MGGAC predicts that the (100) surface of Nb3AsP2 [Fdd2] (3.6 Å film) has an electron affinity of 4.4 eV.
HSE06 gives a neutral vacant S site (VS) (site 2 of 2) in Zn$_7$S$_4$Se$_3$ [R3] (28 atoms per supercell) an average outward movement of the atoms coordinating the defect site of -0.211 Å and a maximum host-atom displacement of 0.464 Å.
PBEsol predicts that the (0001) surface of TaCo2Ni [R-3m] (6.2 Å film) has an electron work function of 5.0 eV.
LDA gives VNiGe(0 1 0) [P2$_1$/m] (8.1 Å thick) a near-Fermi-level density of states (DOS, window half-width ≈ 0.2 eV) of 0.898 states/eV per atom.
PET-OMAD-S (machine-learned potential) gives BaMgPt$_2$Al(1 0 0) [I$\bar{4}$m2] (8.6 Å thick) a γ$_{surf}$ of 0.9 J m⁻².
PBEsol gives P substituting for O (site 10 of 10) in BaTa6O16 [Amm2] (3.12% P) a total spin moment m$_s$ of the cell of 1 Bohr magnetons and a maximum spin magnetic moment on a single atom of 0.487 Bohr magnetons.
PBEsol predicts that Rh$_7$Pt$_2$(0001) [P$\bar{3}$1m] (13.2 Å thick) has an electron work function of 5.3 eV.
HSE06 gives YBiO$_3$(0001) [R$\bar{3}$] (14.8 Å thick) an electron affinity of 3.1 eV.
HSE06 gives Ti4InN2S [P-6m2] a near-Fermi-level density of states (DOS, window half-width ≈ 0.4 eV) of 0.394 states/eV per atom.
Experimentally, KCNS (Pbcm) has a volume of 20.93 Å³/atom (diffraction). MACE-MPA-0 (machine-learned potential) gives KCNS [Pbcm] a volume per atom of 22 Å³ per atom.
PBEsol predicts that Mn on the Ni site (MnNi) (site 4 of 4) in MoNi$_9$Al$_2$ [P4/mmm] (x_Mn = 5.56%) has a near-Fermi-level density of states (DOS, window half-width ≈ 0.4 eV) of 0.752 states/eV per atom, a near-E$_F$ spin polarization of -13.29 %, a total spin moment m$_s$ of the cell of 2.163 Bohr magnetons and a maximum spin magnetic moment on a single atom of 1.765 Bohr magnetons.
r2SCAN gives SrLaPt$_2$P$_2$ [P$\bar{3}$m1] an a-axis lattice constant of 4.174 Å and a c of 8.595 Å.
r2SCAN gives Nb$_2$RuCo$_3$ [R$\bar{3}$m] an a-axis lattice constant of 4.767 Å, a c of 12.04 Å, a density of 9.751 g/cm3, a mean nearest-neighbor separation of 2.530 Å and a mean bond length at the Ru site for 6-fold coordination of 2.433 Å.
rMS-RPBEl predicts that a neutral Sc self-interstitial (Sc$_{i}$) in Sc$_5$Pd$_2$As [Fmmm] (32 atoms per supercell) has a near-Fermi-level density of states (DOS, window half-width ≈ 0.4 eV) of 0.881 states/eV per atom.
PBEsol predicts that Ni on the Zn site (NiZn) in zinc-blende ZnSe (x_Ni = 6.25%) has a total spin moment m$_s$ of the cell of 2 Bohr magnetons and a maximum spin magnetic moment on a single atom of 1.124 Bohr magnetons.
HSE06 gives α-sodium tetrahydroaluminate a theoretical minimum vertical band gap of 5.962 eV.
r2SCAN predicts that ordered MgSe$_{0.25}$S$_{0.25}$Te$_{0.5}$ [I$\bar{4}$] has a volume per atom of 29 Å³ per atom.
vdW-DF3-opt2 predicts that AgGa6 [P4/mmm] has a near-Fermi-level density of states (DOS, window half-width ≈ 0.4 eV) of 0.368 states/eV per atom.
r2SCAN predicts that Te on the Br site (TeBr) in a sheet of LuOBr (lutetium oxide bromide) (x_Te = 25%) has a theoretical E$_{LUMO}$ − E$_{HOMO}$ of 0.000 eV.
In experiments on Cs2ZrCl6 (Fm-3m), the optical gap is 4.77 eV (nanostructure, UV-visible absorption onset). DD-PBE0 gives Cs$_2$ZrCl$_6$ (caesium zirconium chloride) [Fm$\bar{3}$m] a theoretical largest spacing between adjacent energy levels near the Fermi level of 6.512 eV and a theoretical E$_{LUMO}$ − E$_{HOMO}$ of 6.512 eV.
PET-OMat-S+D3(BJ) (machine-learned potential) predicts that a sheet of WMo4S10 [Cm] (1 layer) has an energy of cleavage of 0.5 J m⁻².
HSE06 predicts that Mg$_6$ZrO$_8$ [Fm$\bar{3}$m] has an a-axis lattice constant of 8.573 Å.
HSE06 gives Ta substituting for Cr in FrCrN2 [Fd-3m] (1 in 8) a near-Fermi-level density of states (DOS, window half-width ≈ 0.4 eV) of 0.311 states/eV per atom.
SCAN predicts that a neutral Sr self-interstitial (Sr$_{i}$) in SrRhAs [P6$_3$/mmc] (24 atoms per supercell) has a near-Fermi-level density of states (DOS, window half-width ≈ 0.4 eV) of 0.614 states/eV per atom.
PET-OMat-S (machine-learned potential) predicts that TiMo [Pm$\bar{3}$m] has an alloy formation energy referenced to the Im$\bar{3}$m phases of molybdenum and titanium of -82.55 meV atom⁻¹.
r2SCAN+rVV10 gives Cd on the Zn site (CdZn) (site 2 of 3) in Y$_2$AgZn$_4$Al$_3$ [C222] (1/12 substitution) a substitutional energy of 0.4 eV.
WC gives Ta$_3$Al$_2$C(0 0 1) [P4$_1$32] (7.0 Å thick) a theoretical E$_g$ of 0.0 eV.
r2SCAN predicts that Bi on the Se site (BiSe) (site 1 of 5) in ordered Mg$_{0.4}$Cd$_{0.6}$Se [Cm] (1/15 substitution) has an a-axis lattice constant of 14.39 Å, a unit-cell parameter b of 4.249 Å, a c of 10.64 Å, an avg. dopant–NN distance (4 neighbors) of 2.850 Å and a volume change per atom of 1.985 %.
HSE06 predicts that Ni$_6$Ag$_2$Co$_3$CuSn$_4$ [Cm] (remark: doubtful: it includes the strain energy of another functional's geometry) has a Ni$_3$AgCu$_2$Sn$_2$–Ni$_3$AgCo$_2$Sn$_2$ mixing energy (Pm endmembers as reference) of 5.343 meV atom⁻¹.
PET-OMat-S (machine-learned potential) gives BaSrCa2Cu2N2 [Amm2] an isotropic shear modulus μ (Hill approximation) of 25.27 GPa, an isotropic Young's modulus in the Voigt–Reuss–Hill (VRH) scheme of 63.17 GPa, a highest Γ-point phonon frequency of the simulation cell of 396.9 cm⁻¹, a SrCaCuN–BaCaCuN mixing energy (Cmcm endmembers as reference) of 1.726 meV atom⁻¹, a VRH Poisson's ratio of 0.250 and a v$_L$ (polycrystal) of 4.260 km/s.
PBEsol predicts that Co$_2$AuCuN [P4/mmm] has a net magnetic moment μ of 0.4 μ_B/atom.
r2SCAN gives CuAl3 [I4/mmm] an a-axis lattice constant of 3.887 Å and a c of 7.789 Å.